DFT (PBE) predicts that B<sub>2</sub>Mg in No. 191 (at the lattice parameters of HoB<sub>2</sub>) has a bulk modulus B of 63 GPa. When unstrained B2Mg (hexagonal B2Mg (AlB2 type), P6/mmm) is measured, the bulk modulus is 155 GPa (powder, 300 K, synchrotron x-ray diffraction in diamond anvil cell).

rigid-ion Morse (force field) gives cubic O<sub>3</sub>SrTi in No. 221 (ε_[110] = +2%, uniaxial) a lowest zone-center optical phonon frequency (negative if imaginary) of 157.5 cm-1.

BLYP gives ordered Si<sub>0.5</sub>Ge<sub>2.5</sub>N<sub>4</sub> in No. 6 ((010)-plane biaxial strain: +1.5%, cell clamped out of plane) an electron band mass of 0.28 m_0.

DFT (PBEsol) gives InO<sub>4</sub>V in No. 88 an a-axis lattice constant of 4.905 Å, a lattice parameter c of 10.90 Å, a ρ<sub>calc</sub> of 5.822 g/cm³, a ⟨d<sub>NN</sub>⟩ of 1.816 Å, a smallest first-neighbour distance of vanadium of 1.733 Å and a d<sub>max</sub> from V to its first coordination shell of 1.733 Å. Experiment gives InO4V (phase not stated) a density of 4.61 g/cm³ (crystalline phase).